We ran r2SCAN+D4 on monoclinic SiP (silicon phosphide) (space group C2/m, monoclinic) (-1.5% uniaxial strain along [010]) and found that its E_strained − E_unstrained is 2.462 meV atom⁻¹ and its uniaxial stress (tension positive) is -2.563 GPa.
We ran PBEsol on monoclinic SrP3 (space group C2/m, monoclinic) and found that its mean atomic volume is 21.6 Å3/atom.
We ran PBEsol on rhombohedral Al7As5Sb2 (space group R3m, rhombohedral) and found that its mean atomic volume is 24.6 Å3/atom.
Measurements on SiC (cubic, F-43m) at ambient pressure find a smallest direct gap of 6.0 eV (300 K). We ran HSE06 on 6H-SiC (space group P63mc) (at 2.5 GPa) and found that its computed direct gap Eg,dir is 4.156 eV.
When rhombohedral SrCu4Ag (space group R3m, rhombohedral) is calculated with r2SCAN+SOC, the computed energy band gap is 0.00 eV.
We ran r²SCAN on tetragonal Cd3Ir2Ag (space group P4/mmm, tetragonal) (remark: without LO-TO splitting) and found that its ω_max(Γ) is 180 cm^-1.
We ran rVV10 on triclinic CaMnBrCl5 (space group P1, triclinic) and found that its electron band mass is 1.32 mₑ.
When orthorhombic CrPt4Pd (space group Pmmm, orthorhombic) is calculated with r²SCAN, the lattice constant a is 2.780 Å, the b-axis length is 3.873 Å, the cell length c is 8.327 Å, the calculated density is 17.39 g/cm3, the nearest-neighbor distance averaged over all atoms is 2.723 Å and the mean bond length at the Cr site for 12-fold coordination is 2.742 Å.
When monoclinic CsAsH2 (space group Cm, monoclinic) is calculated with LDA, the mean atomic volume is 21.5 Å3/atom.
We ran LDA on cubic ZrIrPdAl (space group F-43m, cubic) and found that its computed energy band gap is 0.00 eV.
We ran LDA on AgCd2Ga (space group R3m) and found that its density of states within about 0.2 eV of the Fermi energy is 0.288 states/eV per atom and its average vF is 9.977 10⁵ m/s.
When tetragonal LaFeCoP2 (space group I-4m2, tetragonal) is calculated with r²SCAN (remark: without LO-TO splitting), the ω_max(Γ) is 414 cm^-1.
When tetragonal Cd6SeTe5 (space group P-4m2, tetragonal) is calculated with TASK, the electron band mass is 0.13 mₑ.
We ran PBEsol on orthorhombic Ag2CuSn (space group Amm2, orthorhombic) and found that its density of states within about 0.2 eV of the Fermi energy is 0.279 states/eV per atom, its intraband plasma frequency ωp (isotropic average) is 7.228 eV and its product of resistivity and electron mean free path, averaged over directions is 10.85 10⁻¹⁶ Ω m².
We ran r²SCAN on monoclinic CdHg4S3Te2 (space group Cm, monoclinic) and found that its calculated density is 7.148 g/cm3, its nearest-neighbor distance averaged over all atoms is 2.608 Å, its lattice constant a is 14.53 Å, its b-axis length is 4.392 Å, its cell length c is 10.68 Å and its lattice parameter β (conventional cell) is 120.3 °.
We ran WC on trigonal Au2CrO2 (space group P-3m1, trigonal) (remark: doubtful: the k-mesh, or the interpolation on it, may be too coarse) and found that its magnetization M is 0.54 μ_B/atom.
We ran PBEsol on V3IrRh2 (space group C2/m) and found that its density of states within about 0.2 eV of the Fermi energy is 1.079 states/eV per atom, its GH is 116.3 GPa, its VRH-averaged elastic modulus E is 305.4 GPa, its VRH Poisson's ratio is 0.313, its longitudinal sound velocity vl (polycrystalline) is 6.097 km/s and its aggregate shear-wave velocity VS is 3.183 km/s.
We ran MS-B86bl on hexagonal MoSeTe (space group P6_3mc, hexagonal) and found that its computed energy band gap is 0.00 eV.
When SrS2 (I4/mcm) is measured, a = 6.095, c = 7.616 Å (cell quoted from ICSD entry 642). When tetragonal SrS2 (strontium disulfide) (space group I4/mcm, tetragonal) is calculated with r²SCAN, the lattice constant a is 6.128 Å, the cell length c is 7.683 Å, the calculated density is 3.493 g/cm3, the nearest-neighbor distance averaged over all atoms is 2.437 Å, the shortest Sr–X distance (X in the first shell) is 3.103 Å and the d_max from Sr to its first coordination shell is 3.103 Å.
When Zr2Ta2Rh (space group I4/mmm) is calculated with r²SCAN, the phonon-induced electrical resistivity parallel to the basal plane at 300 K is 31.47 μΩ cm, the phonon-limited electrical resistivity ρc at 300 K is 94.03 μΩ cm, the λ is 0.747 and the mean free path of electrons at 300 K is 2.824 nm.
We ran r²SCAN on tetragonal ZrTiZn (space group P4/nmm, tetragonal) (on the lattice of ZrTiCu) and found that its density of states within about 0.2 eV of the Fermi energy is 0.997 states/eV per atom, its intraband plasma frequency ωp (isotropic average) is 3.870 eV, its in-plane Drude plasma frequency is 4.316 eV, its intraband plasma frequency ωp (E ∥ c) is 2.772 eV, its product of resistivity and electron mean free path, averaged over directions is 10.84 10⁻¹⁶ Ω m² and its ρλ perpendicular to the c-axis is 8.813 10⁻¹⁶ Ω m².
We ran vdW-DF3-opt1 on monoclinic W3Al2Si4 (space group C2, monoclinic) and found that its density of states within about 0.2 eV of the Fermi energy is 0.412 states/eV per atom.
We ran AM05 on orthorhombic YMoN3 (space group Ama2, orthorhombic) (+0.75% biaxial strain in the (010) plane) and found that its computed energy band gap is 0.98 eV.
When Pt3RhCu2Al6 (space group I4mm) (+2% biaxial strain in the (001) plane, other dimensions held) is calculated with PET-OMat-S (machine-learned potential), the E_strained − E_unstrained is 10.71 meV atom⁻¹ and the mean in-plane stress (negative in compression) is 5.786 GPa.